Simulation summary

Formula; Space group; System; experimental value; Functional; V/N [Å^3/atom]
Ga3Al3P5As; No. 25; -; -; DFT-PBE; 21.3
33R-SiC; No. 160; uniaxial strain ε = +1.6% along [0001]; unstrained SiC (P3m1): volume = 10.34 Å³/atom (diffraction); Tersoff (force field); 10.2
SnBi2Se4; No. 119; -; -; DFT (r2SCAN); 29.3
InAlN2; No. 160; under an applied pressure of 8 GPa; -; DFT-PBEsol; 12.3
Ga2PSb; No. 115; (001) plane strained biaxially by +1.5%; -; DFT (LDA); 24.0
alpha-GeSe; -; uniaxial strain ε = -0.75% along [001]; unstrained GeSe (Pnma): volume = 22.57 Å³/atom (diffraction); rev-vdW-DF2; 23.6
InAlPSb; No. 25; uniaxial strain ε = +2.25% along [100]; -; optB88-vdW; 28.7
Au3AgSn4; No. 146; (0001) plane strained biaxially by +1%; -; DFT-PBE; 23.0